Q: What does vdW-DF-C09 give for tetragonal CHN [I4mm] (at 1.5 GPa) (remark: without LO-TO splitting)?
A: The top optical phonon is 2804 cm⁻¹.

Task: estimate the r2SCAN meta-GGA result for TiCu2Ga [F-43m].
Answer: resistivity at 300 K 26.0 μΩ cm

Task: estimate the HSE06 hybrid DFT result for K2NiF4-type dicalcium silicate.
Answer: calculated band gap 6.14 eV

Task: estimate the HISS result for Pb4 S1 Se2 Te1 [P2/m].
Answer: calculated band gap 0.67 eV

Task: estimate the rVV10 result for Ge1 Sc1 Se3 [Cmc21] (-0.5% (010) biaxial strain).
Answer: volume 24.7 Å³ per atom

Q: What does HSEsol give for Ir1 La1 Zn1 [P-6m2] (uniaxial strain ε = +0.8% along [1-100])?
A: The calculated band gap is 0.00 eV.

Q: What does DFT-LDA give for N1 Sc1 Ti1 [P-6m2] (with the lattice vectors of ScZrN) (remark: doubtful: the average over energy may be far from the value at the Fermi level itself, and can even change the other way)?
A: The density of states within about 0.2 eV of the Fermi level is 0.646 states/eV per atom.

Task: estimate the r2SCAN meta-GGA result for Cs2 S2 Te1 [Cmc21].
Answer: lowest optical phonon at the zone centre (negative if imaginary) 32.96 cm⁻¹

Q: What does HSE06 hybrid DFT give for magnesium germanium nitride (MgGeN2) [R3m] (uniaxial strain ε = -0.5% along [0001])?
A: The calculated band gap is 1.52 eV.
In experiments on MgGeN2 (Pna21), the band gap is 4.28 eV (film, optical transmittance).

Task: estimate the GFN1-xTB (tight binding) result for As3 In5 P1 Sb1 [Imm2] (remark: without LO-TO splitting).
Answer: top optical phonon 324 cm⁻¹

Task: estimate the rVV10 result for Ni1 S2 Se1 Sn1 [C2/m] (remark: without LO-TO splitting).
Answer: top optical phonon 356 cm⁻¹

Q: What does r2SCAN meta-GGA give for Pb2 S1 Sn1 Te2 [P3m1] (+0.8% (0001) biaxial strain)?
A: The lattice constant a is 4.483 Å, the lattice constant c is 10.88 Å, the density is 7.195 g/cm³, the mean distance to the nearest neighbour is 3.071 Å, the shortest distance from Te to its first shell of neighbours is 3.114 Å and the longest distance from Te to its first shell of neighbours is 3.351 Å.

Q: What does PET-OMAD-S+D3(BJ) (machine-learned potential) give for Bi3 O2 S3 [I4/mmm] (uniaxial strain ε = +3% along [100])?
A: The lowest optical phonon at the zone centre (negative if imaginary) is 13.49 cm⁻¹.

Q: What does PET-OMat-S (machine-learned potential) give for WC-type molybdenum phosphide (+2% (11-20) biaxial strain)?
A: The energy relative to the unstrained cell is 17.45 meV/atom and the mean in-plane stress, positive in tension is 9.287 GPa.

Q: What does DFT-LDA give for Al3 Cu1 Ni2 [Cmmm] (remark: without LO-TO splitting)?
A: The top optical phonon is 351 cm⁻¹.

Task: estimate the SevenNet-l3i5 (machine-learned potential) result for ordered Ta3Se0.5S0.5 [Pm-3].
Answer: shear modulus (Hill average) 53.54 GPa, Young's modulus (Hill average) 148.6 GPa, highest zone-centre vibration of the computed cell 202.2 cm⁻¹, Poisson's ratio (Hill average) 0.387, longitudinal speed of sound in a polycrystal 4.464 km/s and transverse speed of sound in a polycrystal 1.914 km/s

Q: What does r2SCAN meta-GGA give for LaInSi2 [P-3m1] (-4.5% biaxial strain in the (11-20) plane)?
A: The density of states within about 0.2 eV of the Fermi level is 0.308 states/eV per atom, the energy relative to the unstrained cell is 37.85 meV/atom and the mean in-plane stress, positive in tension is -5.721 GPa.

Task: estimate the PET-OMat-S (machine-learned potential) result for Co1 In1 Sc2 [P4/mmm] (-1.5% (100) biaxial strain) (remark: without LO-TO splitting).
Answer: top optical phonon 266 cm⁻¹

Q: What does DFT (PBEsol) give for ScGaCu2O4 [P-3m1] (1 + 1 superlattice)?
A: The elastic Debye temperature is 449.1 K.

Task: estimate the DFT (PBEsol) result for Al2 Ga1 N4 Sc1 [Cmmm] (at 4 gigapascals).
Answer: volume 9.2 Å³ per atom

Task: estimate the PET-MAD-S 1.6+D3(BJ) (machine-learned potential) result for Cl1 La1 Te1 [Pnma].
Answer: volume 28.1 Å³ per atom

Q: What does PET-OMAD-S (machine-learned potential) give for Zn7S2Se3Te2 [R3m]?
A: The bulk modulus is 60 GPa.

Task: estimate the PET-OMAD-S (machine-learned potential) result for MgScCu2Ga2 [P-3m1].
Answer: lowest optical phonon at the zone centre (negative if imaginary) 60.12 cm⁻¹

Q: What does HSE06 hybrid DFT give for SrIn2I4 [C2/m] (-1.6% biaxial strain in the (010) plane)?
A: The calculated band gap is 2.70 eV.